DFT results

Calculations on a neutral interstitial O atom (O(i)) in MoN [P3m1] (36-site supercell, μ_Mo at the Mo-rich limit) with GGA-PBEsol yield a formation enthalpy of 3.7 eV.

Calculations on an As substitutional on C (As(C)) (next to 4 Ta) in TaSiC2 [P3m1] (1 in every 16 substituted) with PET-MAD-S 1.6 (machine-learned potential) yield a substitution energy of 2.2 eV.

With GGA-PBEsol, we obtain for a P substitutional on O (P(O)) (next to 1 Si) in HfSiO4 [Cmmm] (with 12.5% phosphorus) an a of 7.478 Å, a b lattice parameter of 6.448 Å, a c of 2.999 Å, an average distance from the impurity site to its closest neighbour of 2.208 Å and a relative change in volume per atom of 18.74 %.

With r²SCAN+D3(BJ), we obtain for a sheet of Hf3SSe5 [R3] (2 layers) a me* of 0.39 mₑ.

With GGA-PBE, we obtain for the (001) surface of monoclinic ZrO2 [P21/c] (10.4 Å film) an electron affinity (EA) of 3.4 eV. Experimentally, ZrO2 (phase not stated) has an electron affinity of 2.4 eV.

Calculations on the (110) face of rock-salt ZnO [Fm-3m] (film thickness 7.7 Å) with PBE+D3 (remark: doubtful: it includes the strain energy of another functional's geometry) yield a γ_surf of 1.8 J m-2.

With PET-OMAD-S+D3(BJ) (machine-learned potential), we obtain for the (11-20) face of wurtzite MgTe [P63mc] (film thickness 9.2 Å) a γ_surf of 0.5 J m-2.

Calculations on HgZnSe2 [P3m1] with GGA-PBE (remark: doubtful) yield an arithmetic mean of the Voigt and Reuss shear moduli of 17.36 GPa, a Hill-averaged Young's modulus of 46.48 GPa, an elastic stiffness c11 of 68.06 GPa, an elastic stiffness c12 of 38.20 GPa, an elastic stiffness c13 of 32.09 GPa and an elastic stiffness c33 of 93.87 GPa.

With DFT-LDA, we obtain for a S substitutional on As (S(As)) (site 2 of 2) in In3NAs2 [P3m1] (with 12.5% sulfur) a near-Fermi-level density of states (DOS, window half-width ≈ 0.4 eV) of 0.123 states/eV per atom.

With r2SCAN meta-GGA, we obtain for Si8C7Ge [Pm] a near-Fermi-level density of states (DOS, window half-width ≈ 0.4 eV) of 0.065 states/eV per atom.

With GGA-PBEsol, we obtain for the (11-20) face of CdZnS2 [R3m] (film thickness 5.9 Å) an average distance from each atom to its closest neighbor of 2.322 Å, a separation of the film's two opposite outermost atomic planes of 4.398 Å and a shortest interatomic contact of 2.249 Å.

Calculations on Te substituting for S (next to 3 W) in WMoS2Se2 [P3m1] (1 in 8) with DFT-LDA yield a calculated largest energy gap near the Fermi level of 0.636 eV and a calculated ε(lowest unoccupied) − ε(highest occupied) of 0.636 eV. As measured, WMoS2Se2 (alloy, P63/mmc) has an optical gap of 1.74 eV (nanostructure, UV-Vis absorbance).